Crystal, Symmetry, System, Method, Result, lab value
monoclinic PdRhSi₂, P2₁/c, -, r2SCAN, calculated VBM–CBM gap 0.0 eV, -
Si-doped InP (1.5×10¹³ cm⁻³) under +0.6% strain, -, -, VASP (PBEsol), dopant ionization energy 56.6 meV; temperature of free-carrier freeze-out 66.1 K, -
rhombohedral thorium nitride fluoride, R3̄m, -, r2SCAN+rVV10, heat of formation -3.2 eV atom⁻¹, -
MnAlSi, Fdd2, -, r2SCAN, mean atomic volume 12 A^3/atom, -
tetragonal zirconium silicon telluride, I4/mmm, -, r2SCAN, mean atomic volume 24 A^3/atom, "ZrSiTe (P4/nmm): volume 21.66 Å³/atom (295 K, diffraction)"
G-phase Al₁₂Mn, -, -, r2SCAN, magnetic moment per atom 0.0 μB per atom, -
"Si: silicon with 1 B and 2 P added, and 2 Si removed, in charge state +1, structure 8a707e", -, -, our DFT code (PBEsol), energy relative to the starting structure -1.56 eV, -
orthorhombic O₇STe₂, Pmn2₁, -, r2SCAN+D4, exfoliation energy per unit area 43.7 meV/Å^2, -
tetragonal BaLa₅Sb₃, I4/mmm, -, PBE, heat of formation -0.9 eV atom⁻¹, -
hexagonal CoPTh, P6₃/mmc, (101̄2) surface, r2SCAN, adsorption energy of intact CH₄ (r²SCAN) -0.23 eV, -
cubic cesium hexabromoselenate, Fm3̄m, -, DD-r2SCANH with spin-orbit coupling, DD-r²SCANH Eg(min. direct) − Eg(fundamental) 0.24 eV, -
rhombohedral lead titanate, R3̄, Al_Ti center, "the study of a defect (r2SCAN+rVV10, against HSE06's band edges)", mid-gap defect formation energy in the most favourable chemical-potential limit -0.13 eV, -